Calculated properties

According to GGA-PBEsol, TiTa2WAl8 (space group Imm2, orthorhombic) has a unit-cell edge length a of 3.900 angstrom, a b lattice parameter of 3.945 angstrom, a cell length c of 24.21 angstrom, a D_calc of 7.220 g/cm³ and an avg. NN distance rNN of 2.695 angstrom. At the PBE+U level, GdPrIr2Si2 (space group P21/c, monoclinic) shows a unit-cell edge length a of 10.85 angstrom, a b lattice parameter of 5.819 angstrom, a cell length c of 7.653 angstrom and a conventional-cell β of 90.50 degrees. At the GGA-PBE level, IrPt3Si4 (space group Pm, monoclinic) shows a unit-cell edge length a of 5.546 angstrom, a b lattice parameter of 3.617 angstrom, a cell length c of 6.023 angstrom, a D_calc of 12.23 g/cm³, an avg. NN distance rNN of 2.426 angstrom and a conventional-cell β of 90.36 degrees. At the GGA-PBE level, alpha-manganese sulfate ([010] axis strained uniaxially by +0.8%) shows a unit-cell edge length a of 5.315 angstrom, a b lattice parameter of 8.243 angstrom, a cell length c of 6.910 angstrom, a D_calc of 3.313 g/cm³, an avg. NN distance rNN of 1.591 angstrom and a min. S–1NN distance of 1.473 angstrom. Experiment gives MnSO4 (Cmcm) a = 5.267, b = 8.046, c = 6.848 Å (diffraction, on the paper's own axes). Experiment gives unstrained MnSO4 (α, Cmcm) a density of 3.46 g/cm³ (X-ray density, from lattice constants). According to GGA-PBEsol, GeSi3O8 (space group C2, monoclinic) (under 9 GPa) has a unit-cell edge length a of 6.530 angstrom, a b lattice parameter of 6.493 angstrom, a cell length c of 6.254 angstrom, a D_calc of 3.568 g/cm³, an avg. NN distance rNN of 1.629 angstrom and a mean bond length between the Ge site and its 4 nearest neighbours of 1.738 angstrom. At the r²SCAN level, WAlN2 (space group P3m1, trigonal) shows a unit-cell edge length a of 2.978 angstrom, a cell length c of 5.776 angstrom, a D_calc of 8.940 g/cm³, an avg. NN distance rNN of 1.895 angstrom, a min. Al–1NN distance of 1.838 angstrom and a largest Al–ligand distance in the first coordination shell of 1.868 angstrom. According to GGA-PBEsol, Pb5STe4 (space group I4/mmm, tetragonal) (under 4.5 GPa) has a unit-cell edge length a of 4.374 angstrom, a cell length c of 30.83 angstrom, a D_calc of 8.887 g/cm³, an avg. NN distance rNN of 3.026 angstrom, a min. Pb–1NN distance of 2.853 angstrom and a largest Pb–ligand distance in the first coordination shell of 3.187 angstrom. According to GGA-PBE, NiAu2InSn (space group P3m1) (at 1.5 GPa) has a unit-cell edge length a of 4.471 angstrom, a cell length c of 5.847 angstrom, a D_calc of 11.26 g/cm³, an avg. NN distance rNN of 2.737 angstrom, a min. Au–1NN distance of 2.729 angstrom and a largest Au–ligand distance in the first coordination shell of 3.268 angstrom. According to GGA-PBE, CuIn4 (space group I4/mmm, tetragonal) has a unit-cell edge length a of 3.303 angstrom, a cell length c of 21.62 angstrom, a D_calc of 7.358 g/cm³ and an avg. NN distance rNN of 3.047 angstrom. At the GGA-PBEsol level, Si2COS (space group Cc, monoclinic) ([010] axis strained uniaxially by -0.8%) shows a unit-cell edge length a of 9.334 angstrom, a b lattice parameter of 6.126 angstrom, a cell length c of 5.452 angstrom, a D_calc of 2.480 g/cm³, an avg. NN distance rNN of 1.784 angstrom and a min. O–1NN distance of 1.640 angstrom. At the GGA-PBEsol level, zinc metatitanate (space group Imma, orthorhombic) shows a unit-cell edge length a of 5.463 angstrom, a b lattice parameter of 7.395 angstrom, a cell length c of 4.993 angstrom, a D_calc of 5.309 g/cm³ and an avg. NN distance rNN of 1.932 angstrom. In experiments on ZnTiO3 (R-3), the density is 5.12 g/cm³ (298 K). At the GGA-PBEsol level, Hf5CuSn3 (space group P63/mcm, hexagonal) ([0001] axis strained uniaxially by -2.4%) shows a unit-cell edge length a of 8.518 angstrom, a cell length c of 5.607 angstrom, a D_calc of 12.37 g/cm³, an avg. NN distance rNN of 2.769 angstrom, a min. Hf–1NN distance of 2.643 angstrom and a largest Hf–ligand distance in the first coordination shell of 2.995 angstrom. In experiments on unstrained Hf5CuSn3 (P63/mcm), a = 8.51 Å (X-ray powder diffraction). At the GGA-PBEsol level, La2ZrTiO7 (space group Cmc21, orthorhombic) ([100] axis strained uniaxially by -1%) shows a unit-cell edge length a of 3.949 angstrom, a b lattice parameter of 26.83 angstrom, a cell length c of 5.603 angstrom, a D_calc of 5.917 g/cm³, an avg. NN distance rNN of 2.029 angstrom and a min. Ti–1NN distance of 1.759 angstrom. At the GGA-PBE level, NiMoAl10 (space group P312, trigonal) (ε_biax = -1% in the (0001) plane) shows a unit-cell edge length a of 4.827 angstrom, a cell length c of 9.018 angstrom, a D_calc of 3.873 g/cm³, an avg. NN distance rNN of 2.755 angstrom, a min. Ni–1NN distance of 2.743 angstrom and a largest Ni–ligand distance in the first coordination shell of 2.787 angstrom. According to GGA-PBE, WC-type molybdenum phosphide has a unit-cell edge length a of 3.243 angstrom, a cell length c of 3.194 angstrom, a D_calc of 7.244 g/cm³ and an avg. NN distance rNN of 2.461 angstrom. In the lab, it shows a = 3.23 Å (hP2) and a density of 7.5 g/cm³. According to PBE+D3(BJ), W2Mo2SeS7 (space group Cm, monoclinic) (ε_biax = +1% in the (100) plane) has a unit-cell edge length a of 24.92 angstrom, a b lattice parameter of 3.198 angstrom, a cell length c of 5.536 angstrom, a D_calc of 6.662 g/cm³, an avg. NN distance rNN of 2.420 angstrom and a min. W–1NN distance of 2.406 angstrom. At the GGA-PBEsol level, TaNb2VO10 (space group P4mm, tetragonal) shows a unit-cell edge length a of 5.155 angstrom, a cell length c of 9.400 angstrom, a D_calc of 3.840 g/cm³ and an avg. NN distance rNN of 1.851 angstrom. According to GGA-PBEsol, PbHg3SeTe3 (space group P4/mmm, tetragonal) (under 3 GPa) has a unit-cell edge length a of 5.982 angstrom, a cell length c of 5.874 angstrom, a D_calc of 10.04 g/cm³, an avg. NN distance rNN of 2.937 angstrom, a min. Se–1NN distance of 2.937 angstrom and a largest Se–ligand distance in the first coordination shell of 2.991 angstrom. At the GGA-PBE level, NdCo2Ga4 (space group Cmcm, orthorhombic) shows a unit-cell edge length a of 15.03 angstrom, a b lattice parameter of 6.020 angstrom and a cell length c of 5.294 angstrom. At the PBE+U level, Ba4V2O7 (space group P21/c) shows a unit-cell edge length a of 7.101 angstrom, a b lattice parameter of 5.930 angstrom, a cell length c of 11.79 angstrom and a conventional-cell β of 114.7 degrees. At the GGA-PBEsol level, Ti2CO (space group R-3m, rhombohedral) (ε_biax = -2% in the (11-20) plane) shows a unit-cell edge length a of 2.971 angstrom, a cell length c of 14.72 angstrom, a D_calc of 5.393 g/cm³, an avg. NN distance rNN of 2.075 angstrom, a min. C–1NN distance of 2.052 angstrom and a largest C–ligand distance in the first coordination shell of 2.075 angstrom. According to GGA-PBE, BaPd2SbBi (space group Pmm2) has a unit-cell edge length a of 4.869 angstrom, a b lattice parameter of 4.878 angstrom, a cell length c of 10.97 angstrom, a D_calc of 8.681 g/cm³, an avg. NN distance rNN of 2.927 angstrom and a min. Pd–1NN distance of 2.714 angstrom. At the r²SCAN level, ZrTi4N5 (space group Immm, orthorhombic) (ε_biax = +2% in the (001) plane) shows a unit-cell edge length a of 3.112 angstrom, a b lattice parameter of 4.422 angstrom, a cell length c of 15.08 angstrom, a D_calc of 5.645 g/cm³, an avg. NN distance rNN of 2.144 angstrom and a min. N–1NN distance of 2.123 angstrom. According to GGA-PBEsol, D03 Fe3Ga (space group Fm-3m) has a unit-cell edge length a of 5.698 angstrom, a D_calc of 8.520 g/cm³ and an avg. NN distance rNN of 2.467 angstrom. As measured, it has a = 5.812 Å.